Task: estimate the HSE06 result for La3AgSnSe7 (P63).
Answer: mean atomic volume 26.9 Å^3/atom

Q: What does r²SCAN give for As2 O6 Pb1 (No. 162)?
A: The mean atomic volume is 12.8 Å^3/atom.

Task: estimate the HSE06 result for K1 O4 Ru1 (No. 88).
Answer: mean atomic volume 17.7 Å^3/atom
As measured, it has a volume of 17.03 Å³/atom (diffraction).

Q: What does r²SCAN+rVV10 give for VSe5 (P-1) (no spin)?
A: The mean atomic volume is 24.2 Å^3/atom.